* CuI (P3m1), -2% biaxial strain in the (0001) plane: r2SCAN+D3(BJ) mean atomic volume 25.3 Å³/atom; vs experiment: unstrained CuI (F-43m): volume 29.08 Å³/atom (diffraction)
* LiCa3MgB3N6 (R-3m): DFT (r2SCAN) mean atomic volume 12.0 Å³/atom
* CaMn2Ge2 (I4/mmm): DFT-PBE mean atomic volume 17.6 Å³/atom; vs experiment: volume 18.92 Å³/atom (diffraction)
* Zr2N2S (P63/mmc), pressurized to 3 GPa: DFT-PBEsol mean atomic volume 14.0 Å³/atom; vs experiment: Zr2N2S (P63/mmc) at ambient pressure: volume 14.47 Å³/atom (diffraction)
* ScCu2 (P6/mmm), pressurized to 3 GPa: DFT-PBEsol mean atomic volume 14.6 Å³/atom
* ordered Hf0.4Zr0.2Ti0.4N (Imm2): DFT (r2SCAN) mean atomic volume 10.9 Å³/atom
* LiMg7 (P-6m2): DFT-PBEsol mean atomic volume 22.0 Å³/atom
* zircon-type CaCrO4: DFT-PBE mean atomic volume 14.2 Å³/atom; vs experiment: volume 13.89 Å³/atom (diffraction)
* Ag3Sn (Fm-3m): PW91 mean atomic volume 19.6 Å³/atom; vs experiment: Ag3Sn (Pmmn): volume 18.49 Å³/atom (diffraction)
* Ge3ZrSn2O9 (Cmmm): DFT-PBEsol mean atomic volume 13.5 Å³/atom
* half-Heusler TiCoSb (F-43m): DFT-PBEsol mean atomic volume 16.4 Å³/atom
* Fe2CoPt (R3m): EAM (force field) mean atomic volume 12.2 Å³/atom
* Sc2InGaSe6 (R3), +3% biaxial strain in the (0001) plane: DFT (r2SCAN) mean atomic volume 25.0 Å³/atom
* NaCoIrO4 (P4122): PBE+U mean atomic volume 11.8 Å³/atom
* TiPtSe4 (P2/m): PBE+D3(BJ) mean atomic volume 20.7 Å³/atom
* NaPd3 (I4/mmm): DFT-PBEsol mean atomic volume 15.4 Å³/atom